Computed values

With MACE-MPA-0 (machine-learned potential), we obtain for FeCu₄Si₂S₇ in C2, monoclinic (remark: not the ground state; without LO-TO splitting) a top optical phonon of 482 cm-1.
With HSE06+D3(BJ), we obtain for C₄N₅S₃ in P1̄, triclinic (-2% uniaxial strain along [010]) a theoretical band gap of 0.00 eV.
With HISS, we obtain for C4H10 in P21/c (at 3 GPa) (remark: doubtful) a mean electron mass of 1.80 m_e.
Calculations on Al₅Mn in P6̄2m, hexagonal with SevenNet-0 (machine-learned potential) yield a bulk modulus of 79 GPa.
Calculations on GaAlAu₁₀Eu₂ in P4̄m2, tetragonal (on the lattice of Ca2Au10AlGa) with r²SCAN yield a theoretical band gap of 0.00 eV.
With HSE06, we obtain for MnFe3PtNi3 in Cm (remark: not the ground state) a net moment of 2.01 μB/atom.
Calculations on silver indium selenide in P4₂/m, tetragonal with HSE06 yield a theoretical band gap of 3.21 eV. As measured, AgInSe2 (chalcopyrite, I-42d) has a band gap of 1.24 eV (300 K).
Calculations on epsilon-iron with optB88-vdW yield a volume of 10.1 Å³/atom. Experimentally, Fe (Im-3m) has a volume of 11.78 Å³/atom (298 K, diffraction).
Calculations on Ni₂RuAlC in P4/mmm, tetragonal with r²SCAN yield a density of 7.633 g/cm³, a mean distance to the nearest neighbour of 2.057 Å, a lattice constant a of 3.764 Å, a lattice constant c of 3.954 Å and a mean distance from the Al site to its 12 nearest neighbours of 2.707 Å.
Calculations on Ni₁₀Pd₄CoFe in C2/m, monoclinic (+0.5% uniaxial strain along [010]) with HSE06 yield a theoretical band gap of 0.00 eV.
With PET-OMat-S (machine-learned potential), we obtain for Zn₆BeSe₇ in R3m, rhombohedral a volume of 22.7 Å³/atom.
With r²SCAN, we obtain for Hf₄O in Pm3̄m, cubic an energy of formation of -1.15 eV/atom.
Calculations on Zn₂Co₃B₂ in Cmmm, orthorhombic with PBEsol yield a longitudinal speed of sound in a polycrystal of 5.917 km/s, a transverse speed of sound in a polycrystal of 3.029 km/s and an elastic Debye temperature of 475.8 K.
Calculations on Ba4In4AsP3 in Pm with r²SCAN yield a lattice constant a of 7.764 Å, a lattice constant b of 5.042 Å, a lattice constant c of 9.461 Å, a density of 5.275 g/cm³, a mean distance to the nearest neighbour of 2.829 Å and a β of the conventional cell of 90.45 °.
With MACE-MPA-0 (machine-learned potential), we obtain for Ni₄AgPtFe₂ in P4/mmm, tetragonal a volume of 12.7 Å³/atom.
With PBEsol+DMFT, we obtain for MoGd₂O₂ in I4/mmm, tetragonal (+2% uniaxial strain along [001]) a largest lasting moment of a d shell in the paramagnet of 4.058 μB and a largest instantaneous moment of a d shell of 4.174 μB.
With r2SCAN0, we obtain for Hf₂CN₄ in P3̄m1, trigonal (+3% biaxial strain in the (0001) plane, other dimensions held) a theoretical band gap of 4.33 eV.
With HSE06, we obtain for TiGeO4 in I-4 (remark: doubtful) a hole mass (harmonic mean over directions) of 2.989 m_e.
With PET-MAD-S 1.6 (machine-learned potential), we obtain for MgCd6Se5Te2 in R3m an energy of formation of -0.78 eV/atom.
Calculations on gamma′-Co₃Ti (-0.75% uniaxial strain along [111]) with PBEsol yield a volume of 11.0 Å³/atom. Experimentally, unstrained Co3Ti (Pm-3m) has a volume of 11.80 Å³/atom (diffraction).
With HSE06, we obtain for AgPt₆Sc in P4/mmm, tetragonal (+1.6% biaxial strain in the (001) plane) a theoretical band gap of 0.00 eV.
With PBEsol, we obtain for Cu₂SiSe₃ in P2₁/c, monoclinic (-0.75% biaxial strain in the (001) plane) a mean electron mass of 0.12 m_e.
Calculations on cadmium metasilicate in Pmma, orthorhombic with HSE06 yield a theoretical smallest direct gap of 3.734 eV. Measurements on CdSiO3 (P21/c) find a band gap of 5.1 eV (powder, 10 K, synchrotron UV-VUV luminescence excitation edge).
With PBEsol, we obtain for ReNi4 in I4/m a volume of 11.1 Å³/atom.
With PBEsol, we obtain for In3AlGaPAs4 in C2 (-4.5% biaxial strain in the (100) plane) a volume of 24.2 Å³/atom.
Calculations on MoTi₂N₃ in Immm, orthorhombic with PET-OMat-S (machine-learned potential) yield an energy of formation of -1.26 eV/atom.
Calculations on Cs2Rb2NiPdSe4 in Pmm2 with HSE06 yield an energy of formation of -0.99 eV/atom.
With r²SCAN, we obtain for NiSrS₃ in P6₃/mmc, hexagonal a density of 3.970 g/cm³, a mean distance to the nearest neighbour of 2.459 Å, a lattice constant a of 6.396 Å, a lattice constant c of 5.726 Å and a mean distance from the S site to its 2 nearest neighbours of 2.274 Å.
Calculations on MoRh8 in I4/mmm with AM05 yield a density of states within about 0.2 eV of the Fermi level of 1.015 states/eV per atom.
Calculations on MgCd2ZnTe4 in Pmm2 with PET-OMAD-S (machine-learned potential) yield an energy of formation of -0.49 eV/atom.
With SevenNet-0 (machine-learned potential), we obtain for FeAlGe in I4mm a bulk modulus of 156 GPa.
Calculations on IrCoLa in Imma, orthorhombic with r²SCAN yield a longest distance from Ir to its first shell of neighbours of 3.102 Å.